C10H8N2O4 (C2/c): calculated and measured properties

Volume
- calculated, r²SCAN+rVV10: 9.04 Å³/atom
- lab: 9.49 Å³/atom (120 K, diffraction)